Simulation summary

DFT-LDA predicts that LuGa2 [No. 191] has a calculated band gap of 0.00 eV. ωB97X gives Cs2TaOBr5 [No. 107] (under 1.5 GPa) a calculated band gap of 7.81 eV. TASK predicts that AsSe [P21/c] has a calculated band gap of 1.77 eV. As measured, AsSe (amorphous) has an optical gap of 1.55 eV (298 K, photon energy where absorption coefficient is about 8 cm-1, optical transmission). SCC-DFTB+LJ (tight binding) predicts that C10H6S2 [No. 2] has a calculated band gap of 2.80 eV. DFT (PBEsol) gives Sn2TiO4 [No. 135] a calculated band gap of 1.01 eV. In experiments on it, the optical gap is 1.5 eV (roughly, the onset of the photovoltage, at an unstated temperature, by surface photovoltage spectroscopy, on a powder). HSE06 hybrid DFT predicts that SnO2 [Fd-3m] has a calculated band gap of 3.68 eV. When SnO2 (phase not stated) is measured, the band gap is 3.5 eV (approximate value, undoped n-type). r2SCAN meta-GGA gives BaPbZr2O6 [Amm2] a calculated band gap of 3.80 eV. evGW@r2SCAN predicts that In2Ga3P4As [No. 8] has a calculated band gap of 1.89 eV. PBEsol+DMFT predicts that Mn4VFeSn2N2 [No. 139] (at the lattice parameters of Mn4VFeGe2N2) has a calculated band gap of 0.00 eV. HSEsol predicts that Ni3Sn4 [No. 12] (-1.2% uniaxial strain parallel to [100]) has a calculated band gap of 0.00 eV. Measurements on unstrained Ni3Sn4 (C2/m) find a band gap of 0 eV (metallic, no gap). DFT-LDA predicts that Pb2Zr3O8 [No. 12] has a calculated band gap of 3.16 eV. r2SCAN meta-GGA gives SiS2 [C2/c] a calculated band gap of 2.10 eV. DFT (PBEsol) predicts that In2Cu2Hf2Se5S [Pm] (remark: doubtful: the gap is so narrow that the bands may be crossed or inverted) has a calculated band gap of 0.05 eV. HSE06 hybrid DFT predicts that alpha-vanadium pentoxide [No. 59] (shear strain of +1.5% between the [001] and [010] directions) (remark: doubtful: it relaxed to a cell whose proportions differ from the given one's by over 8%) has a calculated band gap of 3.65 eV. Measurements on unstrained V2O5 (layered bulk V2O5, Pmmn) find an optical gap of 2.35 eV (optical measurement from earlier literature). OFR2 gives IrZrTe4 [No. 10] a calculated band gap of 0.00 eV. r2SCAN meta-GGA gives CaLaMg [I4mm] a calculated band gap of 0.00 eV. BEEF-vdW predicts that Cs2YScSe4 [No. 164] (under biaxial strain of +1.2% in the (11-20) plane) has a calculated band gap of 1.64 eV. DFT (PBEsol) predicts that Ga2TaPO8 [Cmmm] (at 6 GPa) has a calculated band gap of 1.30 eV. mBEEF gives Sn2GeSSe5 [P3m1] a calculated band gap of 0.35 eV. DFT (PBEsol) gives RhMnNi2Se8 [No. 12] (under 2 GPa) (remark: not the ground state) a calculated band gap of 0.00 eV. DFT (PBEsol) predicts that Pb2BiSbTe5 [No. 1] (at the lattice parameters of Sn2BiSbTe5) has a calculated band gap of 0.00 eV. HSEsol gives RuNi2Cu3 [No. 6] (under biaxial strain of +2% in the (010) plane) a calculated band gap of 0.00 eV. DFT-LDA gives vanadium carbide [No. 63] a calculated band gap of 0.00 eV. Experiment gives VC (NaCl type, Fm-3m) a band gap of 0 eV (a metal, no gap). Hartree-Fock predicts that Bi3SbSe2Te4 [No. 6] has a calculated band gap of 4.94 eV.